PET-OMAD-S (machine-learned potential) run on NaScS2 [No. 194] finished: bulk modulus = 53 GPa
PBEsol run on Ca2FeO3 [No. 71] finished: average volume per atom = 12.1 Å3/atom
TPSS run on W2Mo2CrN5 [No. 156], +0.75% uniaxial strain along [0001] finished: electronic DOS in a window of about ±0.2 eV centered on the Fermi energy = 0.677 states/eV per atom
LDA run on C11H8BrN3O [No. 2], at 4 GPa (remark: doubtful) finished: electron band mass = 2.29 m_e
PET-OMat-S (machine-learned potential) run on V3Mn4Si [No. 166] finished: bulk modulus = 209 GPa
HSE06 run on TiAl2 [No. 65], +2.25% biaxial strain in the (100) plane finished: average volume per atom = 16.2 Å3/atom; vs measured: unstrained TiAl2 (Cmmm): volume = 16.09 Å³/atom (diffraction)
HSE12s run on Au5Pt [No. 189] finished: average volume per atom = 17.2 Å3/atom
vdW-DF2 run on Pb2IrO4 [No. 123] (remark: doubtful: it includes the strain energy of another functional's geometry) finished: formation enthalpy = -0.98 eV atom⁻¹